DFT results

HSE06 gives hexagonal UPt<sub>3</sub>(0001) surface (space group P6<sub>3</sub>/mmc) (t<sub>film</sub> = 5.0 Å) a D(E) averaged from about 0.2 eV below to about 0.2 eV above E<sub>F</sub> of 0.396 states/eV per atom, a spin polarization P close to the Fermi level of 4.55 % and a largest local magnetic moment (spin contribution) of 1.931 Bohr magnetons. BEEF-vdW predicts that rhombohedral HfTa<sub>2</sub>Nb<sub>2</sub> (space group R-3m) has a D(E) averaged from about 0.2 eV below to about 0.2 eV above E<sub>F</sub> of 1.393 states/eV per atom. WC predicts that monoclinic V<sub>6</sub>Mo<sub>2</sub>Mn(0 1 0) surface (space group C2/m) (t<sub>film</sub> = 6.4 Å) has a D(E) averaged from about 0.2 eV below to about 0.2 eV above E<sub>F</sub> of 1.256 states/eV per atom. HSEsol predicts that tetragonal BaIr<sub>2</sub>As<sub>2</sub>(1 0 1) surface (space group I4/mmm) (t<sub>film</sub> = 15.4 Å) has a D(E) averaged from about 0.2 eV below to about 0.2 eV above E<sub>F</sub> of 0.282 states/eV per atom. PBEsol gives tetragonal Ta<sub>5</sub>VMo<sub>4</sub>(1 0 1) surface (space group P4/mmm) (t<sub>film</sub> = 9.4 Å) a D(E) averaged from about 0.2 eV below to about 0.2 eV above E<sub>F</sub> of 1.037 states/eV per atom. HSE06 gives orthorhombic iron monoaluminide (FeAl) (space group Imma) (remark: doubtful: the cells may be in different spin or electronic states, so their differences needn't come from the stated change) a D(E) averaged from about 0.2 eV below to about 0.2 eV above E<sub>F</sub> of 0.380 states/eV per atom, a spin polarization P close to the Fermi level of -59.07 % and a largest local magnetic moment (spin contribution) of 2.787 Bohr magnetons. When FeAl (Pm-3m) is measured, the ordered moment is 0 μB (for Fe). SCAN+rVV10 predicts that hexagonal Ru<sub>5</sub>Ir(10-10) surface (space group P-62m) (t<sub>film</sub> = 4.0 Å) (remark: doubtful) has a D(E) averaged from about 0.2 eV below to about 0.2 eV above E<sub>F</sub> of 1.434 states/eV per atom. optB88-vdW gives orthorhombic CaIrGa<sub>4</sub>(0 0 1) surface (space group Pmma) (t<sub>film</sub> = 13.8 Å) a D(E) averaged from about 0.2 eV below to about 0.2 eV above E<sub>F</sub> of 0.403 states/eV per atom. HSE06 gives tetragonal Zr<sub>4</sub>NiZn<sub>3</sub>(1 1 0) surface (space group P4/mmm) (t<sub>film</sub> = 11.5 Å) a D(E) averaged from about 0.2 eV below to about 0.2 eV above E<sub>F</sub> of 0.700 states/eV per atom. LDA gives LaAu2GaSn (space group P4/nmm) a D(E) averaged from about 0.2 eV below to about 0.2 eV above E<sub>F</sub> of 0.395 states/eV per atom. PBEsol predicts that orthorhombic FeNi<sub>2</sub>(0 0 1) surface (space group Cmcm) (t<sub>film</sub> = 8.7 Å) has a D(E) averaged from about 0.2 eV below to about 0.2 eV above E<sub>F</sub> of 0.937 states/eV per atom, a spin polarization P close to the Fermi level of -61.21 % and a largest local magnetic moment (spin contribution) of 3.020 Bohr magnetons. HISS predicts that an atomically thin sheet of monoclinic TaMoS<sub>3</sub>Se (space group Cm) (3-layer slab) has a D(E) averaged from about 0.2 eV below to about 0.2 eV above E<sub>F</sub> of 0.302 states/eV per atom. LDA gives the (010) surface of Na6MgSn2 (space group C2/m) (10.9 Å film) a D(E) averaged from about 0.2 eV below to about 0.2 eV above E<sub>F</sub> of 0.196 states/eV per atom. PBEsol predicts that the (10-10) surface of Ta2CoAl3 (space group P63/mmc) (13.2 Å film) has a D(E) averaged from about 0.2 eV below to about 0.2 eV above E<sub>F</sub> of 0.631 states/eV per atom. PBEsol+U+SOC predicts that hexagonal NdAgSn (space group P6<sub>3</sub>mc) has a D(E) averaged from about 0.2 eV below to about 0.2 eV above E<sub>F</sub> of 0.185 states/eV per atom, a largest local magnetic moment (spin contribution) of 2.828 Bohr magnetons and a max. abs. orbital moment on a single atom of 3.388 Bohr magnetons. PBEsol predicts that monoclinic Y<sub>2</sub>PdGa<sub>2</sub>(0 1 0) surface (space group C2/m) (t<sub>film</sub> = 8.6 Å) has a D(E) averaged from about 0.2 eV below to about 0.2 eV above E<sub>F</sub> of 0.873 states/eV per atom.